DFT results

With DFT-r2SCAN, we obtain for Hg2SiTe4 in I-4 a mean atomic volume of 33.0 Å3/atom. Calculations on ReAsBr in F-43m with DFT-r2SCAN yield an E_f of -0.17 eV/atom. With HSEsol, we obtain for Na2GeN2 in Ibam a mean atomic volume of 13.5 Å3/atom. Calculations on Li2SrSn in Fm-3m with the RPA on formation and cohesion (on PBEsol's orbitals) yield a cohesive energy E_coh from ACFDT-RPA of 2.41 eV/atom. Calculations on LiScGe2O6 in R3 with DFT-r2SCAN yield an E_f of -2.33 eV/atom. With r2SCAN+rVV10, we obtain for Al3O3N in Pm-3m a density of 4.06 g/cm³ and a cohesive energy per atom of 6.15 eV/atom. Measurements on Al3O3N (cubic, Fd-3m) find a density of 3.78 g/cm³ (calculated from lattice parameter). Calculations on Na4O(OH)2 in I4/mmm with r2SCAN+rVV10 yield a density of 2.09 g/cm³, an energy relative to competing phases of 54 meV per atom and a cohesive energy per atom of 3.36 eV/atom. Calculations on Co2H in Pnnm with DFT-PBE yield a magnetic moment per atom of 0.99 Bohr magnetons per atom. With DFT-PBE, we obtain for ytterbium hexaboride (YbB6) in Pm-3m a magnetic moment per atom of 0.00 Bohr magnetons per atom. Calculations on cadmium diphosphide (CdP2) in I4122 with DFT-HSE06 yield a theoretical band gap E_g of 1.39 eV. Experiment gives CdP2 (P43212) a band gap of 2.06 eV (single crystal, 300 K). Calculations on AuMo2S4Cl in Pmm2 with r2SCAN+rVV10 yield a theoretical band gap E_g of 1.54 eV. With DFT-r2SCAN, we obtain for Gd2CdGe2 in P4/mbm a maximum magnetic moment on an individual atom of 7.13 μ_B, a μ_0M of 0.00 T, a Fermi-level spin polarization magnitude of 0.0 % and a min(E_non-FM) − E_FM of -13 meV per magnetic atom.